Computed values

cubic Al4ZnMgS8 (F-43m), cell parameters taken from MgZnAl4Se8 / HSE06@PBE / computed bandgap energy 2.90 eV
rhombohedral ordered Sc0.75Al0.25N (R-3m) / r2SCAN+rVV10 / average volume per atom 10.5 Å^3/atom
cubic ordered Sn0.5Si0.5O2 (F-43m) / DFT (r2SCAN) (remark: doubtful) / hole effective mass (harmonic mean over directions) 2.584 mₑ
GeBiSbTe4, 2D sheet, isotropic in-plane strain of +2.4% / RPBE (remark: doubtful) / IP 5.39 eV
rhombohedral PbSb2S2Te2 (R3m) / r2SCAN+rVV10 (remark: doubtful: it includes the strain energy of another functional's geometry) / ΔHf -0.07 eV per atom
monoclinic CuLiAg2Lu4S8 (Cm) / DFT (PBEsol) / average volume per atom 20.4 Å^3/atom
rhombohedral ordered AgSe0.5S0.5 (R-3m) / DFT (PBEsol) / density of electronic states g(E) within roughly 0.2 eV on either side of the Fermi level 0.494 states/eV per atom / Fermi-surface average of vF 7.214 10⁵ m/s
tetragonal ZrSi2N4 (I-42d) / SevenNet-0 (machine-learned potential) / ΔHf -1.12 eV per atom
triclinic SnGeBi2Te5 (P1) / PET-OMAD-S (machine-learned potential) / average volume per atom 32.3 Å^3/atom
rock-salt zirconium nitride (Fm-3m), 10 GPa / DFT (PBE) / compression modulus 293 GPa; vs measured: ZrN (Fm-3m) at ambient pressure: bulk modulus 216 GPa (single crystal, from measured single-crystal elastic constants)
TiSi3O8 (P3m1), +3% biaxial strain in the (10-10) plane / DFT (LDA) / computed bandgap energy 3.82 eV
trigonal PbCdSe2 (P3m1) / WC / computed direct band gap 1.509 eV
tetragonal VTiO4 (I-4m2), starting structure Pmn2_1 / DFT (LDA) / density of electronic states g(E) within roughly 0.4 eV on either side of the Fermi level 0.472 states/eV per atom / spin polarisation in the vicinity of the Fermi level 63.71 % / maximum site-projected spin moment 0.725 Bohr magnetons / relative energy vs. the P21/c polymorph 21.47 meV/atom
hexagonal YAlO3 (P63/mmc) / TPSS / ΔHf -3.34 eV per atom; vs measured: YAlO3 (perovskite, Pnma): formation enthalpy -1813.4 kJ/mol (298 K)
rhombohedral CuCrS2 (copper chromium disulfide) (R3m) / DFT (PBE) / maximum site-projected spin moment 2.875 Bohr magnetons; vs measured: ordered moment 2.37 μB (for Cr, by neutron diffraction)
BaSc2ZrO6 (P21/c) / DFT (PBEsol) / average volume per atom 15.1 Å^3/atom
rhombohedral Zr5CP4 (R-3m), 6 GPa / DFT (PBEsol) / density of electronic states g(E) within roughly 0.2 eV on either side of the Fermi level 0.374 states/eV per atom
γ-H2CdO2, uniaxially strained by +1% along [100] / DFT (LDA) / computed direct band gap 1.608 eV
rhombohedral Hf3N2 (R3m) / DFT (PBE) / unit-cell edge length a 3.189 Å / length of lattice vector c 23.82 Å / ρ 13.38 g/cm^3 / average nearest-neighbor distance ⟨dNN⟩ 2.253 Å / shortest bond length from Hf to its first coordination sphere 2.237 Å / distance from Hf to its farthest first-shell neighbor 2.315 Å
orthorhombic Ge2ZrHfO6 (Pmm2) / MACE-MPA-0 (machine-learned potential) / average volume per atom 14.4 Å^3/atom
tetragonal MgCd2N2 (I4/mmm) / DFT (PBE) / density of electronic states g(E) within roughly 0.2 eV on either side of the Fermi level 0.260 states/eV per atom
Ga4C (P-43m) / DFT (LDA) / average volume per atom 15.1 Å^3/atom
Pb2Mg3S4Se (Imm2) / DFT (PBE) / ΔHf -0.98 eV per atom
monoclinic VTaO5 (Pm) / PBE+U / computed direct band gap 1.333 eV
rhombohedral MnCs4As2Cl12 (R-3m) / PET-OMat-S+D3(BJ) (machine-learned potential) / average volume per atom 29.4 Å^3/atom
MgZnO2 (Cm), at 4 GPa / WC / computed bandgap energy 1.97 eV; vs measured: Mg0.5Zn0.5O (alloy): band gap 4.5 eV (film, metastable solid solution)
trigonal Cd6SSe5 (P3m1) / PET-MAD-S 1.6 (machine-learned potential) / G_VRH 16.23 GPa / VRH-averaged elastic modulus E 43.96 GPa / elastic stiffness c11 73.90 GPa / elastic stiffness c12 39.95 GPa / elastic stiffness c13 36.48 GPa / elastic stiffness c33 78.04 GPa
rhombohedral ZnRb4PAs (R3m) / DFT (PBEsol) / computed direct band gap 0.845 eV
monoclinic HfCrCuSe4 (P2/m), uniaxially strained by +2% along [001] / DFT (PBEsol) / unit-cell edge length a 6.183 Å / unit-cell parameter b 3.661 Å / length of lattice vector c 12.15 Å / ρ 7.364 g/cm^3 / average nearest-neighbor distance ⟨dNN⟩ 2.537 Å / shortest bond length from Cu to its first coordination sphere 2.481 Å
tetragonal Cu2La2CaO6 (I4/mmm) / SevenNet-0 (machine-learned potential) / average volume per atom 13.1 Å^3/atom
trigonal RuHfN2 (P3m1), cell parameters taken from HfNbN2 / DFT (PBEsol) (remark: doubtful: the cells may differ in a second way, such as a distortion that only some of them made, so their differences needn't come from the stated change) / average nearest-neighbor distance ⟨dNN⟩ 2.039 Å / ⟨d⟩ from the Ru site to its 6 NNs 2.273 Å
monoclinic SiSI2 (C2/m) / DFT (r2SCAN) / density of electronic states g(E) within roughly 0.2 eV on either side of the Fermi level 0.424 states/eV per atom